DFT results

HgTl2SnI4 (space group C2/m) | BLYP (remark: doubtful: it relaxed to a cell whose proportions differ from the given one's by over 8%) | effective mass of electrons: 0.48 m_e
In3GaP3As (space group Amm2) | r²SCAN | formation enthalpy: -0.39 eV per atom
InGa3N4 (space group Pmm2), under 4 GPa | HSE | calculated E_gap: 2.17 eV; vs measured: In0.25Ga0.75N (alloy, wurtzite, P63mc): band gap 2.71 eV (film, spectroscopic ellipsometry)
FePt (space group P4/nmm) | r²SCAN (remark: doubtful: it relaxed to a cell whose proportions differ from the given one's by over 8%) | frequency of the lowest Γ-point optical mode (negative values denote imaginary frequencies): 80.42 cm⁻¹
Lu2Sc2S4BrCl3 (space group Fmm2) | SCAN+rVV10 | formation enthalpy: -2.37 eV per atom
Ca2ScRuO6 (space group Fm-3m) | HSE (remark: not the ground state) | largest local spin magnetic moment μ_spin: 1.821 Bohr magnetons
GaAlN2 (space group P4/mmm), uniaxial strain ε = -1.5% along [100] | GGA-PBEsol (remark: without LO-TO splitting) | highest Γ-point phonon frequency: 633 cm⁻¹
BaPt2B2C (space group I4/mmm) | GGA-PBEsol | volume per atom: 13.9 Å³/atom
Cd2Zn3S3Se2 (space group Imm2) | MACE-MPA-0+D3(BJ) (machine-learned potential) | formation enthalpy: -0.71 eV per atom
CsPtO6I (space group P312) | DD-RSH-CAM | calculated E_gap: 5.80 eV
Rh2B3 (space group P63/mmc) | r²SCAN | formation enthalpy: -0.15 eV per atom
SnMg3O4 (space group P-4m2) | AM05 (remark: without LO-TO splitting) | highest Γ-point phonon frequency: 600 cm⁻¹
molybdenum phosphide (MoP) (space group P-6m2) | vdW-DF-C09 | frequency of the lowest Γ-point optical mode (negative values denote imaginary frequencies): 410.5 cm⁻¹
Ga2Al2As3Bi (space group R3m) | r²SCAN (remark: doubtful) | lattice thermal conductivity in the c direction at 300 K: 6.914 W m-1 K-1
AlGa3Te4 (space group Pm-3m) | r²SCAN | crystal density: 6.192 g/cm³ | mean NN distance: 2.925 Å | unit-cell edge length a: 5.850 Å | mean interatomic distance between gallium and its 6 nearest neighbouring atoms: 2.925 Å | mean interatomic distance between aluminum and its 6 nearest neighbouring atoms: 2.925 Å
Ca3SrO4 (space group Cmmm) | MACE-MPA-0 (machine-learned potential) | volume per atom: 15.0 Å³/atom
CuIrGeS4 (space group Imma) | r²SCAN | volume per atom: 17.4 Å³/atom
vanadium diphosphide (VP2) (space group C2/m) | HSE | calculated E_gap: 0.00 eV
Ge11C (space group P3m1) | GGA-PBEsol | elastic constant C33: 183.3 GPa | elastic constant C44: 40.57 GPa | ν_H: 0.243 | empirically predicted hardness H_V: 6.994 GPa | longitudinal acoustic velocity (polycrystalline average): 5.051 km s⁻¹ | transverse elastic wave velocity in the polycrystal: 2.941 km s⁻¹
Ga6P2As3Sb (space group P-4m2), +3% (001) biaxial strain, out-of-plane dimension fixed | HSE | calculated E_g (direct): 0.868 eV | ΔE vs. the undeformed cell: 20.22 meV per atom | mean in-plane stress σ_∥ (positive = tensile): 4.400 GPa
BaSb2Al2O7 (space group R32), ε = +2.4% along [11-20], all other strain components zero | TPSSh | calculated E_g (direct): 4.416 eV
K2VCl3F (space group Immm) | PBEsol+SOC (remark: not the ground state) | net spin moment: 0.43 μB per atom
MgHgZn2O4 (space group P3m1) | GGA-PBEsol | incompressibility: 120 GPa
Gd2ScInO (space group P4/mmm) | HSEsol (remark: not the ground state) | net spin moment: 3.02 μB per atom
AgTlGeSe4 (space group I-4) | GGA-PBEsol | incompressibility: 33 GPa
3R-TaS2 (space group R3m), -3% uniaxial strain along [0001], other dimensions held | rVV10 | calculated E_gap: 0.00 eV
Ba2CdO3 (space group P-3m1) | RPA@r²SCAN | formation enthalpy: -2.22 eV per atom
LaFe2Ga2 (space group I4/mmm) | WC | net spin moment: 0.71 μB per atom
potassium nitrite (KNO2) (space group Imm2) | HSE | calculated E_g (direct): 4.698 eV
LiHgBiF6 (space group P3) | GGA-PBEsol | formation enthalpy: -2.20 eV per atom
MgCd2Zn2O5 (space group Imm2) | PET-OMat-S (machine-learned potential) | frequency of the lowest Γ-point optical mode (negative values denote imaginary frequencies): 55.76 cm⁻¹ | orientation-averaged phonon thermal conductivity at 300 K: 14.29 W m-1 K-1 | mean κ_lat of the monoisotopic crystal at T = 300 K: 15.05 W m-1 K-1
PtGe2 (space group Fm-3m), on the lattice of PtSn2 | rev-vdW-DF2 | DOS within ~0.2 eV of E_F: 0.608 states/eV per atom